AgZnAlSe3 (Cc)
functional: DFT (PBEsol)
theoretical VBM–CBM gap: 0.6 eV

NaAuTe2 (C2/m), ε_biax = +1% in the (001) plane
functional: hybrid DFT (HSE06)
theoretical VBM–CBM gap: 0.0 eV

SnMgSeTe (P63mc)
functional: r2SCAN+rVV10
theoretical VBM–CBM gap: 0.9 eV

RbCaSbBr6 (P312)
functional: GW (G0W0@r2SCAN)
theoretical VBM–CBM gap: 5.0 eV

Fe2Co2Pd3 (R3m), +1.6% biaxial strain in the (0001) plane
functional: PBEsol+DMFT
theoretical VBM–CBM gap: 0.0 eV

Cu2RhBr6 (R-3)
functional: r2SCAN+D3(BJ)
theoretical VBM–CBM gap: 0.0 eV

Sc2GeO4 (Fd-3m)
functional: DFT (r2SCAN)
theoretical VBM–CBM gap: 2.3 eV

Gd4PtHg2Ga (Pmmm), under uniaxial strain of -2.25% in the [010] direction, other dimensions fixed
functional: HISS
theoretical VBM–CBM gap: 0.0 eV

NbHf2Te3SSe2 (Cm)
functional: HSE12s+SOC
theoretical VBM–CBM gap: 0.0 eV

TiSn2NbSe8 (P3m1), keeping the TiSn2NbS8 lattice
functional: BEEF-vdW
theoretical VBM–CBM gap: 0.0 eV

YScAu2Cd2 (P4/mmm), (110) biaxial strain, ε∥ = +3%, ε⊥ = 0
functional: SCAN
theoretical VBM–CBM gap: 0.0 eV

Cs4TiVF10 (C2/m), keeping the Rb4TiVF10 lattice
functional: hybrid DFT (HSE06)
theoretical VBM–CBM gap: 1.2 eV

In2Pb (Fm-3m)
functional: vdW-DF-cx
theoretical VBM–CBM gap: 0.0 eV

Pd6Cu2B (Fm-3m), +2% biaxial strain in the (001) plane
functional: OFR2
theoretical VBM–CBM gap: 0.0 eV

Sc3Hf3MnTeSe (P-6), (10-10)-layered antiferromagnetic order
functional: DFT (PBEsol)
theoretical VBM–CBM gap: 0.0 eV

GeBiSbTe4, freestanding sheet, +3.6% in-plane biaxial strain
functional: HSEsol
theoretical VBM–CBM gap: 0.2 eV

MgCu2TiSe4 (I-4)
functional: hybrid DFT (HSE06)
theoretical VBM–CBM gap: 1.8 eV

Pb2ZrO2Se2 (I4/mmm)
functional: DFT (LDA)
theoretical VBM–CBM gap: 0.9 eV

ScZrSnN (P-6m2)
functional: DFT (PBEsol)
theoretical VBM–CBM gap: 0.0 eV

MgZn3S2Se2 (R3m)
functional: AM05
theoretical VBM–CBM gap: 1.6 eV

HgI (P63mc), P = 0.5 GPa
functional: HSE06+D3(BJ)
theoretical VBM–CBM gap: 0.0 eV
lab value: HgI (I4/mmm): band gap 2.37 eV (at 300 K, by optical absorption, on a single crystal)

S8O (Pca21)
functional: HSE06+D3(BJ)
theoretical VBM–CBM gap: 3.3 eV

In2S2Se (R-3m)
functional: HSE06+D3(BJ)
theoretical VBM–CBM gap: 0.9 eV

Fe5Pt3 (C2/m)
functional: MS-B86bl
theoretical VBM–CBM gap: 0.0 eV

IrSn2 (Fm-3m), ε_biax = +1.5% in the (110) plane
functional: hybrid DFT (HSE06)
theoretical VBM–CBM gap: 0.0 eV
lab value: unstrained IrSn2 (Fm-3m): band gap 0 eV (a metal, no gap)

LiMgPtPb (F-43m)
functional: hybrid DFT (HSE06)
theoretical VBM–CBM gap: 0.0 eV

PS2 (P42nm)
functional: HSE06+D3(BJ)
theoretical VBM–CBM gap: 0.8 eV

C6H14Fe2N4O4Se2 (P-1)
functional: r2SCAN+rVV10
theoretical VBM–CBM gap: 1.6 eV

WPtNi2Al4 (R3m), under uniaxial strain of +2.25% in the [11-20] direction, other dimensions fixed
functional: hybrid DFT (HSE06)
theoretical VBM–CBM gap: 0.0 eV

RbIF6 (R-3m)
functional: hybrid DFT (HSE06)
theoretical VBM–CBM gap: 5.1 eV

PbTe (P63/mmc)
functional: DFT (r2SCAN)
theoretical VBM–CBM gap: 1.4 eV
lab value: PbTe (rock salt, Fm-3m): band gap 0.19 eV (4 K, earlier experiment)

PtZr3S6Se2 (R-3m), under uniaxial strain of +1.6% in the [0001] direction, other dimensions fixed
functional: DFT (LDA)
theoretical VBM–CBM gap: 0.2 eV